Cs$_{2}$Pb$_{2}$Cl$_{3}$I$_{3}$ (P-4m2) / r²SCAN+rVV10 / lowest optical phonon at the zone centre (negative if imaginary) -61.30 cm⁻¹
rutile GeO$_{2}$ (P4$_{2}$/mnm) / DFT (PBEsol) / density 6.157 g/cm³ / mean distance to the nearest neighbour 1.883 Å / lattice constant a 4.424 Å / lattice constant c 2.883 Å / shortest distance from Ge to another atom 1.883 Å [observed: density 6.28 g/cm³ (argutite, from X-ray cell), a = 4.39, c = 2.86 Å (rutile)]
K2SbNbO6 (Fm-3m) / DFT (PBE) / volume 13.0 Å³/atom
Mg$_{2}$HfTiO$_{6}$ (Pmm2) / r2SCAN meta-GGA (remark: doubtful) / hole mass (harmonic mean over directions) 1.671 m_e
MgZn$_{3}$O$_{4}$ (I-42m), ε$_{biax}$ = -1.5% in the (100) plane / PET-OMat-S (machine-learned potential) / volume 12.2 Å³/atom
Pt (Fm-3m) / GFN1-xTB (tight binding) / elastic constant C11 196.4 GPa / elastic constant C12 191.8 GPa / elastic constant C44 -23.25 GPa [observed: C11 346.7 GPa (single crystal, 300 K), C12 254 GPa (fcc), C44 76.5 GPa (fcc)]
Ge$_{6}$SSe$_{2}$Te$_{3}$ (C2), ε$_{biax}$ = -1% in the (001) plane / MACE-MPA-0 (machine-learned potential) / energy relative to the unstrained cell 0.686 meV/atom / mean in-plane stress, positive in tension -0.435 GPa
CoPtB (Ima2) / DFT (PBEsol) / density of states within about 0.2 eV of the Fermi level 0.892 states/eV per atom
Nd$_{2}$MnIr$_{3}$Si$_{4}$ (P-4m2) / DFT (PBE) / lattice constant a 4.094 Å / lattice constant c 10.21 Å
In$_{2}$GeSiO$_{7}$ (Cm) / MACE-MPA-0 (machine-learned potential) / bulk modulus 129 GPa
Cr (Im-3m) / DFT (PBE) / volume 11.6 Å³/atom [observed: volume 11.99 Å³/atom (diffraction)]
cubic RbPbI3 (Pm-3m) / DFT (PBE) / hole mass (harmonic mean over directions) 0.145 m_e / shear modulus (Hill average) 6.23 GPa / Young's modulus (Hill average) 16.40 GPa / elastic constant C11 35.73 GPa / elastic constant C12 4.53 GPa
Ba$_{2}$ZrSnO$_{6}$ (Fm-3m), fixed Ba$_{2}$TiSnO$_{6}$ cell / DFT (PBE) / electron effective mass 1.16 m_e
CdHgBr$_{4}$ (P-4m2), ε$_{biax}$ = +1.5% in the (001) plane / DFT-LDA / energy relative to the unstrained cell 0.672 meV/atom / mean in-plane stress, positive in tension 0.237 GPa
Sn$_{2}$Bi$_{2}$Te$_{5}$ (Cm) / PET-MAD-S 1.6 (machine-learned potential) / formation energy -0.25 eV/atom
Au$_{8}$O$_{3}$S (P-42m), ε$_{biax}$ = -1.6% in the (001) plane / DFT (PBEsol) / strain normal to the (001) plane 2.955 %
WMoS$_{2}$Se$_{2}$ (P3m1), ε$_{biax}$ = +1.2% in the (0001) plane / SevenNet-l3i5+D3(BJ) (machine-learned potential) (remark: without LO-TO splitting) / highest zone-center phonon 417 cm-1
W2S3Se (P3m1), at 4.5 GPa / PBE+D3(BJ) / lattice constant a 3.146 Å / lattice constant c 11.81 Å / density 8.900 g/cm³ / mean distance to the nearest neighbour 2.416 Å / shortest distance from W to its first shell of neighbours 2.392 Å / longest distance from W to its first shell of neighbours 2.514 Å
Ga$_{4}$PAs$_{3}$ (Pmm2) / DFT (PBE) / density 4.831 g/cm³ / mean distance to the nearest neighbour 2.439 Å / lattice constant a 4.023 Å / lattice constant b 8.050 Å / lattice constant c 5.674 Å / mean distance from the Ga site to its 4 nearest neighbours 2.462 Å
HfTiTaN$_{3}$ (P-3m1), ordered P-3m1 structure with 0% unlike-atom pairs / DFT-LDA / density of states within about 0.4 eV of the Fermi level 0.376 states/eV per atom / energy relative to the P3m1 order 17.58 meV/atom
Ta$_{3}$Re$_{7}$ (P3m1), pressure: 4 GPa / DFT (PBEsol) / volume 15.4 Å³/atom
TaSiC2 (P3m1), -2.4% uniaxial strain along [0001] / DFT (PBEsol) / volume 12.0 Å³/atom
InWO$_{3}$ (Pm-3m), +1.5% uniaxial deformation along [001] / DFT (PBEsol) / lowest optical phonon at the zone centre (negative if imaginary) 94.92 cm⁻¹
GaScO$_{3}$ (R3c) / DFT (PBE) / volume 11.0 Å³/atom
Ti$_{2}$CdPb (I4/mmm) / DFT (PBE) / density of states within about 0.4 eV of the Fermi level 0.928 states/eV per atom / energy relative to the Pmmm order -13.98 meV/atom
Na4FeO3 (Cc), spins ferromagnetic / DFT (PBEsol) / magnetic moment 0.50 μB/atom
Fe$_{3}$Co$_{2}$Pd$_{5}$ (C2/m), (100)-plane biaxial strain: +1.6%, cell clamped out of plane / DFT-LDA / density of states within about 0.2 eV of the Fermi level 1.052 states/eV per atom / spin polarisation near the Fermi level -72.79 % / largest spin moment on one atom 2.998 μB
TiSi (Cmmm) / PET-MAD-S 1.6 (machine-learned potential) (remark: without LO-TO splitting) / highest zone-center phonon 363 cm-1
HfZrNi$_{2}$Sn$_{2}$ (R3m), -1% uniaxial deformation along [0001] / DFT-LDA / lattice constant a 4.247 Å / lattice constant c 20.54 Å / density 9.693 g/cm³ / mean distance to the nearest neighbour 2.569 Å / shortest distance from Ni to its first shell of neighbours 2.560 Å / longest distance from Ni to its first shell of neighbours 2.599 Å
PbRuO3 (Pm-3m) / DFT (PBE) / magnetic moment 0.37 μB/atom
Zr$_{3}$Mg (Pm-3n) / SevenNet-0 (machine-learned potential) / lowest optical phonon at the zone centre (negative if imaginary) 71.08 cm⁻¹
cubic InP (F-43m) / DFT (PBE) / bulk modulus 60 GPa [observed: bulk modulus 71.1 GPa (zincblende, single crystal, 300 K, from measured elastic constants, ultrasonic wave velocities)]